When a Sb dopant on a Mg site in Zn3MgSSe3 (Cm) (sublattice concentration 1/4) is calculated with DFT-r2SCAN, the unit-cell edge length a is 14.81 angstrom, the length of lattice vector b is 4.028 angstrom, the cell length c is 6.980 angstrom, the average bond length at the dopant site (4 nearest neighbors) is 2.790 angstrom and the volume change per atom is 1.809 %. We ran DFT-PBEsol on a (100) film of PdLa2Ca (thickness: approx. 11 Å, indexing: ordered cell) and found that its unit-cell edge length a is 6.409 angstrom, its length of lattice vector b is 10.25 angstrom, its mean nearest-neighbor separation is 2.909 angstrom and its vertical height h between the lowest and highest atoms is 10.59 angstrom. We ran DFT-r2SCAN on Pt5NiGe4 (Amm2) and found that its unit-cell edge length a is 7.436 angstrom, its length of lattice vector b is 3.482 angstrom and its cell length c is 12.12 angstrom. We ran DFT-r2SCAN on P substituting for V in α-V2O5 (Pmmn) (1 in 8) and found that its unit-cell edge length a is 3.395 angstrom, its length of lattice vector b is 11.89 angstrom, its cell length c is 4.287 angstrom, its average bond length at the dopant site (5 nearest neighbors) is 1.801 angstrom and its volume change per atom is -2.991 %. When a Bi dopant on a Si site in SiP2O7 (P2_1/c) (sublattice concentration 1/4) is calculated with DFT-r2SCAN, the unit-cell edge length a is 4.421 angstrom, the length of lattice vector b is 7.342 angstrom, the cell length c is 6.443 angstrom, the average bond length at the dopant site (6 nearest neighbors) is 2.148 angstrom and the volume change per atom is 7.895 %. When Ga3Zn3V (R-3m) is calculated with DFT-r2SCAN, the unit-cell edge length a is 5.284 angstrom and the cell length c is 13.50 angstrom. We ran DFT-r2SCAN on ordered Sc0.2In0.8N (Cm) and found that its unit-cell edge length a is 11.66 angstrom, its length of lattice vector b is 3.523 angstrom and its cell length c is 8.604 angstrom. When Ga12Mn (Im-3) is calculated with DFT-PBEsol, the unit-cell edge length a is 7.456 angstrom, the mass density is 7.145 g cm⁻³, the mean nearest-neighbor separation is 2.679 angstrom and the shortest nearest-neighbor distance is 2.679 angstrom. When Pt2HfSi2 (I4/mmm) is calculated with DFT-r2SCAN, the unit-cell edge length a is 4.002 angstrom and the cell length c is 9.942 angstrom. When Cd2Sn4Zn2O7N (Cm) (middle pair) is calculated with r²SCAN+D3(BJ), the unit-cell edge length a is 9.531 angstrom, the length of lattice vector b is 13.27 angstrom, the cell length c is 8.908 angstrom and the d_min(N–N) is 3.971 angstrom. When Bi2AgS3F (P2_1/m) is calculated with DFT-r2SCAN, the unit-cell edge length a is 7.364 angstrom, the length of lattice vector b is 3.958 angstrom, the cell length c is 10.92 angstrom, the mass density is 6.966 g cm⁻³, the mean nearest-neighbor separation is 2.619 angstrom and the cell angle beta (conventional cell) is 106.1 °. We ran r²SCAN+D3(BJ) on an Al dopant on a Ti site (site 1 of 2) in Ti4HfSe8Te2 (P-3m1) (sublattice concentration 1/12) and found that its unit-cell edge length a is 3.623 angstrom, its cell length c is 30.58 angstrom, its average bond length at the dopant site (6 nearest neighbors) is 2.550 angstrom and its volume change per atom is -0.422 %. When Ga2Mo2C (P63/mmc) is measured, a = 3.033, c = 18.081 Å. We ran DFT-r2SCAN on Ga2Mo2C (P6_3/mmc) and found that its unit-cell edge length a is 3.049 angstrom and its cell length c is 17.96 angstrom. When Mg substituting for Zn in TiAu3Zn2 (P4/mmm) (1 in 8) is calculated with DFT-r2SCAN, the unit-cell edge length a is 3.075 angstrom, the cell length c is 10.29 angstrom, the average bond length at the dopant site (14 nearest neighbors) is 2.952 angstrom and the volume change per atom is 0.881 %. We ran DFT-PBEsol on Na2PtSe2 (Cmc21) and found that its unit-cell edge length a is 3.701 angstrom, its length of lattice vector b is 10.71 angstrom, its cell length c is 11.24 angstrom, its mass density is 5.947 g cm⁻³, its mean nearest-neighbor separation is 2.659 angstrom and its mean nearest-neighbour (NN) distance of platinum for a coordination number of 4 is 2.467 angstrom. When Al substituting for Pt in CoPtCu2 (P4mm) (1 in 8) is calculated with DFT-r2SCAN, the unit-cell edge length a is 2.641 angstrom, the cell length c is 7.112 angstrom, the average bond length at the dopant site (12 nearest neighbors) is 2.622 angstrom and the volume change per atom is -0.325 %. We ran DFT-HSE06 on a Mn dopant on a Si site in Bi2Si3O9 (P6_3/m) (sublattice concentration 1/6) and found that its unit-cell edge length a is 6.889 angstrom, its cell length c is 9.599 angstrom, its average bond length at the dopant site (4 nearest neighbors) is 1.764 angstrom and its volume change per atom is 0.454 %. We ran DFT-r2SCAN on GaBa6Sb2 (P31m) and found that its unit-cell edge length a is 9.132 angstrom and its cell length c is 5.269 angstrom. When a Ge dopant on an Al site (site 2 of 3) in Al5Co (P-3m1) (sublattice concentration 1/20) is calculated with DFT-PBEsol, the unit-cell edge length a is 2.801 angstrom, the cell length c is 13.03 angstrom, the average bond length at the dopant site (3 nearest neighbors) is 2.399 angstrom and the volume change per atom is 0.055 %. We ran DFT-PBEsol on a (110) film of CuPt3 (roughly 10 Å in thickness, corresponding to a {100} face of the cubic parent) and found that its unit-cell edge length a is 3.861 angstrom, its length of lattice vector b is 7.598 angstrom, its mean nearest-neighbor separation is 2.638 angstrom and its vertical height h between the lowest and highest atoms is 7.648 angstrom. We ran DFT-PBEsol on Cu4NiPt4 (I4/mmm) and found that its unit-cell edge length a is 8.014 angstrom, its cell length c is 3.654 angstrom, its mass density is 15.47 g cm⁻³, its mean nearest-neighbor separation is 2.602 angstrom and its shortest nearest-neighbor distance is 2.581 angstrom. When Ge substituting for In (site 1 of 2) in MgIn2Se4 (I-4) (1 in 10) is calculated with DFT-r2SCAN, the unit-cell edge length a is 5.877 angstrom, the cell length c is 11.66 angstrom, the average bond length at the dopant site (4 nearest neighbors) is 2.546 angstrom and the volume change per atom is -0.364 %. When Sr2MnFeO6 (P4/mmm) is calculated with DFT-r2SCAN, the unit-cell edge length a is 3.811 angstrom and the cell length c is 7.651 angstrom. When Zn6Pt4La (P-6m2) is calculated with DFT-r2SCAN, the unit-cell edge length a is 7.274 angstrom and the cell length c is 4.062 angstrom.